Calculated properties

Compound, Symmetry, Case, experimental value, Theory, Remark, Result
titanium molybdenum nitride TiMoN2, No. 25, -, -, r2SCAN, -, atomic volume 9.8 A^3/atom
cadmium lead oxide CdPbO2, No. 11, -, -, MACE-MPA-0 (machine-learned potential), doubtful: it relaxed to a cell whose proportions differ from the given one's by over 8%, atomic volume 20.6 A^3/atom
HgBi2O6, P42/mnm, -, -, r2SCAN, -, ρ_calc 9.176 g/cm³; mean nearest-neighbour distance 2.139 Å; lattice parameter a 4.998 Å; length of lattice vector c 10.36 Å; average of the 6 shortest interatomic distances from the Hg site 2.297 Å
SiSe2, No. 5, -, -, HSE06@PBE, -, "calculated direct gap Eg,dir 2.519 eV"
intermetallic TiWCo2, No. 123, on the lattice of TiWRu2, -, PBE, -, magnetic moment per atom 0.33 μB/atom
AlB2N3, Cmcm, -, -, rev-vdW-DF2, -, calculated electronic band gap 3.24 eV
spinel CdY2Se4, -, -, -, PBE, -, calculated electronic band gap 0.62 eV
SnSi2Ge3, No. 156, +0.5% biaxial strain in the (0001) plane, -, r2SCAN, -, out-of-plane strain normal to (0001) -0.186 %
WGeSi, I4mm, at 6 GPa, -, PBEsol+SOC, -, mean density of states in a window of roughly ±0.2 eV centred on EF 0.138 states/eV per atom
ordered In0.75Ga0.25As, No. 47, at 3 GPa, -, PET-MAD-S 1.6 (machine-learned potential), doubtful: it relaxed to a cell whose proportions differ from the given one's by over 8%, atomic volume 21.4 A^3/atom
MoReS2Se2, -, two-dimensional structure, -, rSCAN, doubtful: it includes the strain energy of another functional's geometry, formation enthalpy -0.56 eV per atom
SnGe3O8, Pmmm, -, -, PBE, -, longest center-to-vertex distance in the Ge coordination polyhedron 2.001 Å
La2FeCu6Cd3, P2/m, -, -, PBE, -, atomic volume 18.7 A^3/atom
ordered ZrS0.5Se0.75Te0.75, No. 156, -, -, r2SCAN+rVV10, -, mean density of states in a window of roughly ±0.4 eV centred on EF 0.317 states/eV per atom
titanium sulfide TiS2, No. 164, -, -, PBE+D3(BJ), -, mean density of states in a window of roughly ±0.2 eV centred on EF 0.179 states/eV per atom; mean magnitude of the group velocity on the Fermi surface 3.335 10⁵ m/s
SiC, No. 186, +1% biaxial strain in the (0001) plane, -, PET-OMat-S (machine-learned potential), -, strain-induced change in total energy 3.660 meV per atom; half-trace of the in-plane stress tensor (compression negative) 5.470 GPa
MgZnSe2, R-3m, -, -, LDA, doubtful: the cell is unstable against strain in DFT, C44 47.50 GPa
GeSi3, P2/m, -, "Si0.75Ge0.25 (diamond-type random alloy, Fd-3m): highest zone-centre phonon = 502 cm⁻¹ (film, 300 K, Raman scattering)", PET-MAD-S 1.6 (machine-learned potential), without LO-TO splitting, ω_max(Γ) 494 cm-1
HfCrCN, No. 156, -, -, PBEsol, -, mean density of states in a window of roughly ±0.2 eV centred on EF 0.404 states/eV per atom; mean magnitude of the group velocity on the Fermi surface 3.120 10⁵ m/s
potassium lanthanum titanium oxide KLaTi2O6, No. 121, -, -, PBE0, -, calculated electronic band gap 4.20 eV
strontium niobium titanium oxide Sr2NbTiO6, No. 123, -, -, LAK, doubtful: it includes the strain energy of another functional's geometry, formation enthalpy -3.34 eV per atom
intermetallic CuIn2Sn2, No. 15, -3% uniaxial strain along [010], -, PBEsol, doubtful, average Poisson strain 1.096 %
CSi5, P3m1, -, -, GFN1-xTB (tight binding), -, atomic volume 18.3 A^3/atom
KLaHf2S6, P4/mmm, -, -, revPBE, doubtful: the cell is unstable against strain in DFT, G_VRH 32.91 GPa; Young's modulus (Voigt–Reuss–Hill average) 85.70 GPa; C11 137.0 GPa; C12 31.46 GPa; C13 38.97 GPa; C33 158.6 GPa
ScAlSi2O7, No. 5, -, -, PBE, -, G_VRH 75.21 GPa; Young's modulus (Voigt–Reuss–Hill average) 196.0 GPa; Poisson's ratio (Voigt–Reuss–Hill average) 0.303; longitudinal acoustic velocity (polycrystalline average) 8.874 km/s; isotropic aggregate VS 4.719 km/s
TiMoS4, P-6m2, -0.5% uniaxial strain along [1-100], -, rev-vdW-DF2, -, average Poisson strain 0.107 %
AuO2, Fm-3m, -, -, TPSS, -, calculated electronic band gap 0.00 eV
rock-salt GaAs, Fm-3m, -, GaAs (F-43m): volume = 22.59 Å³/atom (diffraction), SCAN, -, atomic volume 18.8 A^3/atom
indium lithium oxide InLiO, No. 123, -, -, PBE, -, mean density of states in a window of roughly ±0.4 eV centred on EF 0.159 states/eV per atom
ordered BaSe0.5S0.5, No. 123, +2.4% biaxial strain in the (001) plane, -, MACE-MPA-0+D3(BJ) (machine-learned potential), -, strain-induced change in total energy 12.28 meV per atom; half-trace of the in-plane stress tensor (compression negative) 2.244 GPa
In2B3N4P, R3m, -, -, PBE+D3(BJ), -, atomic volume 10.2 A^3/atom
yttrium scandium aluminum nitride YScAlN3, No. 156, -, -, PET-OMat-S (machine-learned potential), -, atomic volume 11.5 A^3/atom